When Ag₂ZrSe₃ (C2/m, no. 12) is calculated with r²SCAN, harmonic, the r2SCAN frequency of the lowest optical mode at Γ (negative values denote imaginary frequencies) is -16 cm^-1, the highest optical phonon frequency at the Gamma point calculated with r2SCAN without LO/TO splitting is 252 cm^-1, the ω_min at cell-doubling q-points (r2SCAN, negative if imaginary) is -17 cm^-1, the r2SCAN most negative phonon frequency (0 if no imaginary modes) is -17 cm^-1 and the ω_max (r2SCAN) is 266 cm^-1.

When CuGe2As3 (Cc) is calculated with r²SCAN+rVV10, harmonic, the r2SCAN frequency of the lowest optical mode at Γ (negative values denote imaginary frequencies) is 57 cm^-1, the highest optical phonon frequency at the Gamma point calculated with r2SCAN without LO/TO splitting is 280 cm^-1, the ω_min at cell-doubling q-points (r2SCAN, negative if imaginary) is 46 cm^-1, the r2SCAN most negative phonon frequency (0 if no imaginary modes) is 0 cm^-1, the ω_max (r2SCAN) is 285 cm^-1 and the first moment of the normalized r2SCAN phonon density of states is 178 cm^-1.

Measurements on BiNbO4 (Pnna) find a highest zone-centre phonon of 894 cm⁻¹ (powder, Raman scattering at room temperature). When α-bismuth niobate is calculated with r²SCAN, harmonic, the r2SCAN frequency of the lowest optical mode at Γ (negative values denote imaginary frequencies) is 19 cm^-1, the highest optical phonon frequency at the Gamma point calculated with r2SCAN without LO/TO splitting is 882 cm^-1, the ω_min at cell-doubling q-points (r2SCAN, negative if imaginary) is 22 cm^-1, the r2SCAN most negative phonon frequency (0 if no imaginary modes) is 0 cm^-1, the ω_max (r2SCAN) is 883 cm^-1 and the first moment of the normalized r2SCAN phonon density of states is 331 cm^-1.

We ran r²SCAN, harmonic on stannite-type Cu₂ZnSiTe₄ and found that its r2SCAN frequency of the lowest optical mode at Γ (negative values denote imaginary frequencies) is 57 cm^-1, its highest optical phonon frequency at the Gamma point calculated with r2SCAN without LO/TO splitting is 347 cm^-1, its ω_min at cell-doubling q-points (r2SCAN, negative if imaginary) is 41 cm^-1, its r2SCAN most negative phonon frequency (0 if no imaginary modes) is 0 cm^-1, its ω_max (r2SCAN) is 353 cm^-1 and its first moment of the normalized r2SCAN phonon density of states is 146 cm^-1.

When CoMnN2 (R3m) is calculated with r²SCAN, harmonic, the r2SCAN frequency of the lowest optical mode at Γ (negative values denote imaginary frequencies) is 153 cm^-1, the highest optical phonon frequency at the Gamma point calculated with r2SCAN without LO/TO splitting is 638 cm^-1, the ω_min at cell-doubling q-points (r2SCAN, negative if imaginary) is 88 cm^-1, the r2SCAN most negative phonon frequency (0 if no imaginary modes) is 0 cm^-1, the ω_max (r2SCAN) is 684 cm^-1 and the first moment of the normalized r2SCAN phonon density of states is 360 cm^-1.

We ran r²SCAN, harmonic on SrIr₃B₂ (P6/mmm, no. 191) and found that its r2SCAN frequency of the lowest optical mode at Γ (negative values denote imaginary frequencies) is 92 cm^-1, its highest optical phonon frequency at the Gamma point calculated with r2SCAN without LO/TO splitting is 642 cm^-1, its ω_min at cell-doubling q-points (r2SCAN, negative if imaginary) is 74 cm^-1, its r2SCAN most negative phonon frequency (0 if no imaginary modes) is 0 cm^-1, its ω_max (r2SCAN) is 693 cm^-1 and its first moment of the normalized r2SCAN phonon density of states is 261 cm^-1.

We ran r²SCAN, harmonic on La₈Zn₇C₈Bi (Cm, no. 8) and found that its r2SCAN frequency of the lowest optical mode at Γ (negative values denote imaginary frequencies) is 58 cm^-1, its highest optical phonon frequency at the Gamma point calculated with r2SCAN without LO/TO splitting is 1526 cm^-1, its ω_min at cell-doubling q-points (r2SCAN, negative if imaginary) is 38 cm^-1, its r2SCAN most negative phonon frequency (0 if no imaginary modes) is 0 cm^-1, its ω_max (r2SCAN) is 1531 cm^-1 and its first moment of the normalized r2SCAN phonon density of states is 247 cm^-1.

We ran r²SCAN, harmonic on HfRuP (P-62m) and found that its r2SCAN frequency of the lowest optical mode at Γ (negative values denote imaginary frequencies) is 75 cm^-1, its highest optical phonon frequency at the Gamma point calculated with r2SCAN without LO/TO splitting is 363 cm^-1, its ω_min at cell-doubling q-points (r2SCAN, negative if imaginary) is 50 cm^-1, its r2SCAN most negative phonon frequency (0 if no imaginary modes) is 0 cm^-1, its ω_max (r2SCAN) is 378 cm^-1 and its first moment of the normalized r2SCAN phonon density of states is 203 cm^-1.